Compound; Space group; System; Theory; Remark; Result; lab value
Sn2Si2Ge; R3m; -0.8% uniaxial strain along [0001]; PET-OMat-S (machine-learned potential); -; "ΔE vs. the undeformed cell 0.543 meV/atom; uniaxial stress σ (positive in tension) -0.814 GPa"; -
MgLi5; P-62m; on the lattice of MgSn5; GGA-PBEsol; -; mean density of states in a window of roughly ±0.2 eV centred on E_F 0.517 states/eV per atom; -
Mg4RhCu; I422; +6.75% shear strain between [110] and [001]; GGA-PBEsol; -; "mean density of states in a window of roughly ±0.2 eV centred on E_F 0.272 states/eV per atom; ΔE vs. the undeformed cell 9.599 meV/atom; τ 2.542 GPa"; -
Cr6AlGa2C3; C2/m; -; GGA-PBEsol; -; bulk modulus 187 GPa; -
double perovskite Cs2NaLuBr6; -; -; HSE; -; mean atomic volume 36.7 A^3/atom; -
Sr4PbO5; I4; -; HSE; without LO-TO splitting; top zone-centre optical mode 369 cm⁻¹; -
In2SnPb; I-4m2; +2% uniaxial strain along [010]; SOGGA; -; "mean density of states in a window of roughly ±0.2 eV centred on E_F 0.518 states/eV per atom; uniaxial stress σ (positive in tension) 0.495 GPa"; -
CsRb3As4H4; P1; -; HSE; -; "highest Γ-point phonon frequency of the simulation cell 2040 cm⁻¹; ΔH_mix relative to CsAsH (C2/m) and RbAsH (C2/m) 3.261 meV/atom"; -
La2ZnPtO6; R-3; -; HSE; -; formation energy from the elements -2.29 eV per atom; -
Ti2Ni; I4/mmm; -; PET-OMAD-S (machine-learned potential); -; lowest zone-centre optic mode frequency (negative when imaginary) 176.1 cm⁻¹; -
MgSiPAs; Cc; -; MACE-MPA-0+D3(BJ) (machine-learned potential); -; bulk modulus 79 GPa; -
tetragonal PdO; P42/mmc; +3% uniaxial strain along [001]; MACE-MPA-0 (machine-learned potential); -; mean atomic volume 12.9 A^3/atom; unstrained PdO (P42/mmc): volume = 12.23 Å³/atom (diffraction)
KTlPbI4; Cm; -; AM05; -; "G_Hill 6.09 GPa; polycrystalline Young's modulus (Hill) 15.38 GPa; highest Γ-point phonon frequency of the simulation cell 101.3 cm⁻¹; ΔH_mix relative to Tl2PbI4 (C2/m) and K2PbI4 (C2/m) -0.259 meV/atom; isotropic Poisson ratio (VRH) 0.263; polycrystalline longitudinal sound velocity 1.912 km/s"; -
Rb2NaP; P63/mmc; -; HSE; -; formation energy from the elements -0.25 eV per atom; -
GaSb; R-3m; -2% uniaxial strain along [0001]; HSE12s; -; computed minimum vertical band gap 0.947 eV; unstrained GaSb (zincblende, F-43m): band gap = 0.7 eV (300 K)
SrCaLi2HfSe5; Cm; -; MACE-MPA-0+D3(BJ) (machine-learned potential); -; formation energy from the elements -1.65 eV per atom; -